{"compound": "In2Al4N5Sb", "space_group": "P3m1", "system": "at 1 GPa", "method": "rev-vdW-DF2", "cell volume per atom [Å^3/atom]": 14.3}
{"compound": "W₂Mo₂Se₃STe₄", "system": "free-standing 2D crystal, +1.5% biaxial strain in its plane", "method": "DFT (PBE)", "calculated lowest direct bandgap [eV]": 1.183}
{"compound": "MoCd6", "space_group": "Fm-3m", "method": "vdW-DF", "remark": "doubtful: it includes the strain energy of another functional's geometry", "heat of formation [eV atom⁻¹]": 0.20}
{"compound": "trigonal ordered WSe₁.₂₅Te₀.₇₅", "space_group": "P3m1, No. 156", "system": "-3.6% biaxial strain in the (0001) plane", "method": "PBE0@PBE", "calculated energy gap [eV]": 1.74}
{"compound": "Gd2Ti2O5S2", "space_group": "I4/mmm", "method": "PBE+U", "heat of formation [eV atom⁻¹]": -3.28}
{"compound": "WHfS4", "space_group": "P-6m2", "system": "-0.8% biaxial strain in the (0001) plane", "method": "rev-vdW-DF2", "strain energy per atom [meV/atom]": 2.032, "average in-plane stress (tensile positive) [GPa]": -1.958}
{"compound": "B8 AlP", "method": "r2SCAN meta-GGA", "cell volume per atom [Å^3/atom]": 16.0}
{"compound": "NiAs-type AlAs", "space_group": "P6₃/mmc, No. 194", "method": "PET-MAD-S 1.6 (machine-learned potential)", "energy difference ΔE with respect to the wurtzite phase [meV/atom]": 314.3}
{"compound": "cubic BaB₆", "space_group": "Pm3̄m, No. 221", "method": "PET-OMat-S (machine-learned potential)", "heat of formation [eV atom⁻¹]": -0.40, "measured": "formation enthalpy = -79.6 kcal/mol (298 K)"}
{"compound": "Ge3Si", "space_group": "P-4m2", "system": "-2% biaxial strain in the (100) plane", "method": "rVV10", "remark": "without LO-TO splitting", "ω_max(Γ) [cm⁻¹]": 391}
{"compound": "NiCo2S4", "space_group": "Fd-3m", "method": "r2SCAN meta-GGA", "heat of formation [eV atom⁻¹]": -0.57}
{"compound": "rock-salt TaC", "space_group": "Fm-3m", "method": "DFT (PBE)", "cell volume per atom [Å^3/atom]": 11.2, "measured": "volume = 11.04 Å³/atom (diffraction)"}
{"compound": "TaSbO5", "space_group": "Amm2", "method": "DFT (PBE)", "cell volume per atom [Å^3/atom]": 14.1}
{"compound": "zinc-blende GeC", "space_group": "F-43m", "system": "-0.75% biaxial strain in the (110) plane", "method": "GFN1-xTB (tight binding)", "calculated energy gap [eV]": 3.12}
{"compound": "Pb2SnSe3", "space_group": "P-3m1", "system": "at 1 GPa", "method": "DFT (PBE)", "dilatation ΔV/V [%]": -2.010}
{"compound": "CdHgSe2", "space_group": "P-4m2", "method": "Stillinger-Weber (force field)", "arithmetic mean of the Voigt and Reuss shear moduli [GPa]": 24.59, "Hill Young's modulus EH [GPa]": 63.81, "elastic stiffness constant C11 [GPa]": 88.17, "elastic stiffness constant C12 [GPa]": 29.80, "elastic stiffness constant C13 [GPa]": 39.72, "elastic stiffness constant C33 [GPa]": 78.26}
{"compound": "orthorhombic AgAuSe", "space_group": "Cmcm, No. 63", "method": "DFT (PBEsol)", "B0 [GPa]": 40}
{"compound": "trigonal Cd₃Zn₃S₅Se", "space_group": "P3m1, No. 156", "method": "PET-OMat-S (machine-learned potential)", "elastic stiffness constant C44 [GPa]": 20.21}
{"compound": "hexagonal VNbN₂", "space_group": "P6̄m2, No. 187", "method": "DFT (PBE)", "cell volume per atom [Å^3/atom]": 9.7}
{"compound": "KScSn2O6", "space_group": "P4/mmm", "method": "CHGNet 0.3.0 (machine-learned potential)", "cell volume per atom [Å^3/atom]": 13.2}
{"compound": "Mg4HfTiS8", "space_group": "P2221", "method": "PBEsol+U", "effective mass of electrons [m0]": 0.92}
{"compound": "TiSiC2", "space_group": "P3m1", "system": "at 3 GPa", "method": "DFT (PBE)", "effective mass of electrons [m0]": 0.93}
{"compound": "trigonal CaAgGaSb₂", "space_group": "P3m1, No. 156", "system": "+2% biaxial strain in the (0001) plane", "method": "DFT-LDA", "DOS near EF (about ±0.2 eV) [states/eV per atom]": 0.300}
{"compound": "orthorhombic tridymite (SiO₂)", "space_group": "C222₁, No. 20", "system": "+1.6% uniaxial strain along [100], other dimensions held", "method": "SevenNet-l3i5+D3(BJ) (machine-learned potential)", "strain energy per atom [meV/atom]": 0.741, "σ (uniaxial, tension positive) [GPa]": 1.010}
{"compound": "tetragonal ordered InP₀.₅As₀.₅", "space_group": "P4̄m2, No. 115", "system": "-2% uniaxial strain along [001]", "method": "SevenNet-l3i5+D3(BJ) (machine-learned potential)", "strain energy per atom [meV/atom]": 2.032, "σ (uniaxial, tension positive) [GPa]": -1.188}
{"compound": "SnGeBi₄Te₈", "system": "free-standing 2D crystal, +1.5% uniaxial strain in its plane, at right angles to a shortest lattice vector", "method": "HSE06@PBE", "calculated lowest direct bandgap [eV]": 1.235}
{"compound": "tetragonal Cs₂Pb₂Cl₃Br₃", "space_group": "P4̄m2, No. 115", "system": "at 2 GPa", "method": "PBE+D3", "effective mass of electrons [m0]": 0.18}
{"compound": "rhombohedral NiPt", "space_group": "R3̄m, No. 166", "method": "DFT (PBEsol)", "DOS near EF (about ±0.2 eV) [states/eV per atom]": 1.473, "⟨vF⟩ [10⁵ m/s]": 3.348, "spin polarization P close to the Fermi level [%]": -64.59, "largest single-site spin moment (m_max) [μ_B]": 0.811, "measured": "Ni0.5Pt0.5 (alloy, Fm-3m): ordered moment = 0.28 μB (for Ni, magnetic diffuse neutron scattering)"}
{"compound": "Pd2Ni2SiGe3", "space_group": "Pm", "system": "+3% biaxial strain in the (001) plane", "method": "SevenNet-l3i5 (machine-learned potential)", "strain energy per atom [meV/atom]": 4.752, "average in-plane stress (tensile positive) [GPa]": 1.730}
{"compound": "rhombohedral BaTiO₃", "system": "+1.5% biaxial strain in the (0001) plane", "method": "WC", "calculated lowest direct bandgap [eV]": 2.789, "measured": "unstrained BaTiO3 (tetragonal, P4mm): smallest direct gap = 3.13 eV (single crystal, 298 K, from k^2 extrapolation, optical absorption edge)"}
{"compound": "TaVRu2", "space_group": "P4/mmm", "method": "r2SCAN meta-GGA", "cell volume per atom [Å^3/atom]": 14.6}
{"compound": "trigonal NbWSe₂Te₂", "space_group": "P3m1, No. 156", "system": "+1.5% biaxial strain in the (0001) plane", "method": "rev-vdW-DF2", "cell volume per atom [Å^3/atom]": 24.2}